Simulation summary

Within DFT-PBEsol, an orthorhombic Co₂Pd₄Si₃(0 1 0) slab [Amm2] (10.3 Å thick film) is found to have a mean distance to the nearest neighbour of 2.332 Å, a distance between the film's outermost nuclei of 9.150 Å and a shortest distance between two atoms of 2.260 Å. Within DFT-PBE, a tetragonal ordered Ba₀.₅Sr₀.₅O(1 1 0) slab [P4/mmm] (10.9 Å thick film) is found to have an electron affinity of 1.11 eV. Within DFT-PBE, scheelite-type strontium molybdate(VI) [I4₁/a] is found to have a volume of 15.2 Å³ per atom. As measured, it has a volume of 14.55 Å³/atom (diffraction). Within SevenNet-0 (machine-learned potential), Ti2GeSi3 [C2] is found to have a formation energy of -0.55 eV per atom. Within DFT-HSE06, Si substituting for C in a sheet of C (1 in 32) (remark: doubtful) is found to have an electron affinity of 4.13 eV. trigonal Bi₃Se₂Te [P3m1] was studied in MACE-MPA-0+D3(BJ) (machine-learned potential), where its bulk modulus equals 38 GPa. Within rev-vdW-DF2, monoclinic MoNbSe₄ [Cm] is found to have a density of states within about 0.2 eV of the Fermi level of 0.621 states/eV per atom. Within DFT-PBEsol, monoclinic ordered Zn₀.₅Cd₀.₅In₂Se₄ [C2] is found to have an energy of mixing from CdIn2Se4 and ZnIn2Se4 in the Aem2 structure of 1.179 meV/atom. Within rev-vdW-DF2, neutral boron at an interstitial site in body-centered cubic niobium metal (32-atom cell, chemical potentials of the pure elements) (remark: doubtful: it includes the strain energy of another functional's geometry) is found to have a formation energy of -0.04 eV. Within DFT-r2SCAN, cuprite-type argentous oxide is found to have a formation energy of -0.15 eV per atom. Experimentally, it has a formation enthalpy of -31 kJ/mol (cubic, 298 K). Within DFT-r2SCAN, a neutral tantalum vacancy (site 1 of 2) in orthorhombic N₂TaW [Pmm2] (24-atom simulation cell) is found to have a density of states within about 0.4 eV of the Fermi level of 0.202 states/eV per atom. Neutral carbon at an interstitial site in rhombohedral NiPdSi₄ [R-3m] (24-atom cell, chemical potentials of the pure elements) was studied in optB88-vdW (remark: doubtful: it includes the strain energy of another functional's geometry), where its formation energy equals 2.54 eV.